Computed values

Task: estimate the r²SCAN result for MgCu2SiSe3Te [Cm].
Answer: calculated band-gap energy 1.12 eV

Task: estimate the r²SCAN result for orthorhombic BaSi2 ((010) in-plane biaxial strain of +1.6%, no out-of-plane cell relaxation) (remark: doubtful).
Answer: static dielectric constant 17.7

Q: What does PBEsol give for Cd2ZnSe3 [Cm]?
A: The atomic volume is 26.1 Å³ per atom.

Task: estimate the SevenNet-l3i5 (machine-learned potential) result for Ni4Ga3Ge [P4/mmm] (remark: doubtful: it relaxed to a cell whose proportions differ from the given one's by over 8%).
Answer: formation enthalpy -0.30 eV atom⁻¹

Task: estimate the SOGGA11 result for CaMo2O4 [I4_1/amd] (uniaxially strained by +1.2% along [100]).
Answer: net spin moment 0.00 μB/atom

Task: estimate the PET-OMAD-S (machine-learned potential) result for HfSnO4 [I-4m2].
Answer: κl,avg (300 K) 16.86 W m⁻¹ K⁻¹, κL perpendicular to c at room temperature 20.41 W m⁻¹ K⁻¹, lattice thermal conductivity parallel to c (300 K) 9.766 W m⁻¹ K⁻¹ and average κL at room temperature (isotopically pure) 17.05 W m⁻¹ K⁻¹

Q: What does PBEsol+D3(BJ) give for AgSnGaF6 [P3] ((0001) in-plane biaxial strain of -1.5%) (remark: doubtful: this method may have relaxed the cell to another structure than the given one)?
A: The calculated minimum vertical band gap is 3.540 eV.

Q: What does PBEsol give for Ti2NbMo3N6 [R3]?
A: The mean density of states in a window of roughly ±0.4 eV centred on EF is 0.339 states/eV per atom, the Hill shear modulus is 220.3 GPa, the E_VRH is 544.1 GPa, the C11 is 544.7 GPa, the C12 is 225.4 GPa and the C13 is 189.6 GPa.

Task: estimate the PBEsol result for scheelite-type CaMoO4.
Answer: calculated band-gap energy 3.35 eV
In the lab, it shows a band gap of 4.5 eV (tetragonal scheelite, single crystal, optical absorption).

Q: What does r²SCAN give for PtPdAgIn [Pmmm]?
A: The lowest zone-center optical phonon frequency (negative if imaginary) is 90.65 cm^-1.

Q: What does HSE06 give for Cu4Hg2SiGeS8 [Pm] (+1% [100] uniaxial strain, lateral dimensions fixed)?
A: The mean nearest-neighbour (NN) spacing is 2.271 Å, the shortest Hg–X distance (X in the first shell) is 2.551 Å and the longest Hg–X distance (X = first-shell neighbor) is 2.598 Å.

Q: What does PBEsol give for Na2CaPbCl6 [R3]?
A: The bulk modulus K is 25 GPa.

Q: What does r²SCAN give for Ru2GeSb [Pmc2_1]?
A: The λep is 0.335 and the electron mean free path (EMFP) at room temperature is 3.705 nm.

Q: What does HSE06 give for MgLaPd2Al [I-4m2]?
A: The bulk modulus K is 85 GPa.

Q: What does r2SCAN+D4 give for RbBe2F5 [C2] (+4.5% [010]/[100] shear strain)?
A: The strain energy is 1.836 meV atom⁻¹ and the shear stress is 0.949 GPa.

Q: What does HSE06 give for InAl4As2Sb3 [Cm]?
A: The atomic volume is 27.5 Å³ per atom.

Task: estimate the LDA (VWN) result for Sc3Bi2Se [Immm].
Answer: mean density of states in a window of roughly ±0.2 eV centred on EF 0.452 states/eV per atom

Task: estimate the DSH+SOC result for Rb2KTlI4 [P2/m].
Answer: calculated band-gap energy 5.24 eV

Task: estimate the rSCAN result for tetragonal YC2 [I4/mmm] ((001) in-plane biaxial strain of -2%).
Answer: mean density of states in a window of roughly ±0.2 eV centred on EF 0.242 states/eV per atom, average band velocity magnitude at EF 9.670 10⁵ m/s, strain energy 10.15 meV atom⁻¹ and average in-plane normal stress (+ tensile, − compressive) -6.038 GPa

Task: estimate the r²SCAN result for TaCu2In [Fm-3m] ((110) in-plane biaxial strain of +3%).
Answer: mean density of states in a window of roughly ±0.2 eV centred on EF 0.450 states/eV per atom, average band velocity magnitude at EF 3.732 10⁵ m/s, strain energy 18.18 meV atom⁻¹ and average in-plane normal stress (+ tensile, − compressive) 6.163 GPa

Task: estimate the r²SCAN result for ZnAl2O4 spinel [Fd-3m] (-1% biaxial strain in the (110) plane).
Answer: lowest zone-center optical phonon frequency (negative if imaginary) 194.3 cm^-1, ⟨ε∞⟩ 3.212 and directionally averaged long-wavelength refractive index 1.792
In experiments on unstrained ZnAl2O4 (spinel, Fd-3m), the refractive index is 1.805 (at 589 nm).

Task: estimate the HSE06+BSE result for Ca2ZrMnO6 [Fm-3m] (remark: not the ground state).
Answer: binding energy of the first direct exciton 0.971 eV and refractive index at 589 nm including excitonic effects 2.280

Task: estimate the PBEsol result for Ag2ZnCl4 [I-42m].
Answer: formation enthalpy -0.75 eV atom⁻¹

Task: estimate the r2SCAN+rVV10 result for Ti2NiAl3 [R-3m].
Answer: formation enthalpy -0.52 eV atom⁻¹